Within r2SCAN, K3B6O10Br in R3m is found to have an atomic volume of 13.1 Å³/atom. In the lab, it shows a volume of 13.08 Å³/atom (293 K, diffraction).
Li5NbAl2 in No. 166 was studied in r2SCAN, where its ΔHf equals 0.03 eV per atom.
KPb2Br5 in No. 140 was studied in r2SCAN, of the electrons alone, at long wavelengths, where its birefringence equals 0.246 and its RI equals 2.151. In the lab, KPb2Br5 (monoclinic, P21/c) shows a refractive index of 2.247 (at 630 nm, greatest principal value).
KTl2 in No. 194 was studied in r2SCAN, from the optical spectrum, where its intraband plasma energy ħω_p equals 4.35 eV.
Within r2SCAN, Cs3SbO3 in No. 198 is found to have a max(⟨me*⟩, ⟨mh*⟩) of 4.45 mₑ and a heavier-to-lighter carrier mean effective mass ratio of 1.85.
Zn6SnO8 in No. 225 was studied in evGW0 from r2SCAN, where its evGW0 direct band gap equals 3.56 eV.
VClOF6 in No. 6 was studied in r2SCAN+D4, where its main component Vzz of the chlorine EFG tensor equals -75.52 10²¹ V/m², its chlorine quadrupole asymmetry parameter equals 0.17, its ³⁵Cl nuclear quadrupole resonance frequency equals 74.93 MHz and its CQ(³⁵Cl) equals 149.18 MHz.
Within time-dependent LDA, KHS in No. 129 is found to have a TDDFT principal electron energy-loss peak position of 18.7 eV.
Within r2SCAN+rVV10, Rb4P21I in No. 63 is found to have a total magnetic moment per atom of 0.00 Bohr magnetons per atom.
Na2Au in No. 139 was studied in r2SCAN+rVV10, where its mass density equals 5.89 g/cm3, its formation energy with respect to competing phases equals 66 meV per atom, its cohesive energy per atom equals 2.19 eV per atom and its Fermi-level density of states equals 0.28 per eV per atom.
Li2Al2Si3O10 in No. 152 was studied in r2SCAN, where its frequency of the strongest IR mode between 770 and 1250 cm⁻¹ equals 1000 cm⁻¹, its fraction of the full-spectrum IR intensity in the strongest line between 770 and 1250 cm⁻¹ equals 20 %, its integrated molar absorption coefficient of the strongest IR line from 770 to 1250 cm⁻¹ equals 2440 km/mol per formula unit and its total IR intensity per unit volume between 770 and 1250 cm⁻¹ equals 35.82 km/mol per Å³.
BaSrYH7 in Cm was studied in r2SCAN+rVV10, where its mh* along the heaviest direction equals 0.42 mₑ, its splitting between the top two valence bands at the VBM equals 1.50 eV, its minimum energy separation to the next conduction band for states near the CBM equals 1.63 eV and its minimum energy spacing between the highest and second-highest valence bands near the band edge equals 1.37 eV.